Computed values

CsRbTlSb in No. 44, (0 1 0) surface, 12.4 Å film by DFT (r2SCAN) → calculated band gap 0.43 eV
Fe₂Co₂PtNi in No. 164, (101̄0) surface, 3.5 Å film by PBEsol+SOC → density of states within about 0.2 eV of the Fermi level 0.933 states/eV per atom, largest spin moment on one atom 2.958 μB, largest orbital moment on one atom, in size 0.072 μB
Ga₂AlN₃ in No. 6, neutral N monovacancy (site 6 of 6), 24-atom cell by LAK → calculated widest gap near the Fermi level 2.143 eV, calculated gap between filled and empty levels 0.000 eV; vs experiment: Ga2AlN3 (alloy, P63mc): band gap = 4.09 eV (film, photoluminescence peak)
TiNbMoAl₅ in No. 123, neutral Al monovacancy (next to 6 Al, 2 Mo, 2 Nb and 2 Ti), 32-atom cell, from the pure elements by BEEF-vdW → formation energy 2.01 eV
Sr₂BiI in No. 166 by hybrid DFT (HSE06) → formation energy -1.42 eV per atom
KYTe4 in P4/nbm by PET-OMat-S (machine-learned potential) → shear modulus (Hill average) 14.83 GPa, Young's modulus (Hill average) 37.28 GPa, elastic constant C11 56.35 GPa, elastic constant C12 32.46 GPa, elastic constant C13 10.29 GPa, elastic constant C33 31.49 GPa
RbKAg₂Te₂ in No. 164, (112̄0) surface, 7.1 Å film by HSE12s (remark: doubtful: it includes the strain energy of another functional's geometry) → surface energy 0.32 J/m²
Ti₄GaC₂As in No. 187, (112̄0) surface, 4.6 Å film by DFT (r2SCAN) → work function 3.92 eV